Computed values

rigid-ion Morse (force field) predicts that SrAl2TiO6 (R32) (at 7.5 GPa) has an atomic volume of 10 Å³ per atom.

PBE+U gives Cu3GeO4 (C2/m) (on the lattice of Sn3GeO4) a D(E) averaged from about 0.4 eV below to about 0.4 eV above EF of 0.369 states/eV per atom.

GGA-PBEsol gives hexagonal KSrCO3F (No. 187) (+1.5% uniaxial strain along [0001], other dimensions held) (remark: doubtful) a directional harmonic mean hole mass ⟨1/mh*⟩⁻¹ of 1.794 m_0.

DFT-LDA predicts that cubic SnTiO3 has a GH of 98.25 GPa, a Young's modulus E in the Hill approximation of 254.2 GPa, a single-crystal elastic constant C11 of 348.7 GPa, a single-crystal elastic constant C12 of 133.2 GPa and a single-crystal elastic constant C44 of 92.38 GPa.

MACE-MPA-0 (machine-learned potential) gives orthorhombic SbB3P4 (No. 38) (remark: doubtful: it includes the strain energy of another functional's geometry) an E_f of 0.5 eV/atom.

HSEsol gives a 2D slab of Mo2SSe3 (+1% uniaxial strain in its plane, at right angles to a shortest lattice vector) (remark: doubtful) an E_vac − E_VBM of 5.8 eV.

MACE-MPA-0 (machine-learned potential) predicts that orthorhombic MnCoFe6 (No. 25) has a lowest zone-centre optic mode frequency (negative when imaginary) of 91.60 cm-1.

r²SCAN gives hexagonal TiMoN2 (No. 194) (-3% biaxial strain in the (0001) plane) a calculated band gap of 0.0 eV.

PET-OMat-S (machine-learned potential) predicts that trigonal SrMn2As2 (No. 164) (+2% biaxial strain in the (0001) plane, other dimensions held) (remark: not the ground state) has a strain energy of 4.381 meV atom⁻¹ and an average in-plane stress (σxx + σyy)/2 (tensile > 0) of 1.475 GPa.

GGA-PBEsol predicts that cubic trivanadium silicide (remark: doubtful: it includes the strain energy of another functional's geometry) has an E_f of -0.5 eV/atom. Experiment gives it a formation enthalpy of -150.7 kJ/mol (cubic).

PBE+D3(BJ) gives Sn4S5Se3 (Cm) (+3% uniaxial strain along [010], other dimensions held) a directional harmonic mean hole mass ⟨1/mh*⟩⁻¹ of 0.747 m_0, a strain energy of 6.997 meV atom⁻¹ and a uniaxial stress (tension positive) of 3.098 GPa.

r²SCAN predicts that a 2D slab of CdSeMoO6 has a calculated band gap of 3.8 eV.

GW (G0W0 from PBE) gives WO3 (Pm-3m) (-0.8% biaxial strain in the (110) plane) a calculated band gap of 1.1 eV. Measurements on unstrained WO3 (monoclinic, P21/c) find a band gap of 2.61 eV (powder, UV-vis diffuse reflectance).

SevenNet-l3i5 (machine-learned potential) gives trigonal Ti2NbCP2 (No. 156) an E_f of -1.0 eV/atom.

MACE-MPA-0 (machine-learned potential) predicts that Mg2TiGeO6 (R3) (+1.5% biaxial strain in the (0001) plane) has a strain energy of 5.636 meV atom⁻¹ and an average in-plane stress (σxx + σyy)/2 (tensile > 0) of 5.736 GPa.

MACE-MPA-0 (machine-learned potential) predicts that HfAlC2 (R-3m) (+1% biaxial strain in the (0001) plane) has an atomic volume of 12 Å³ per atom.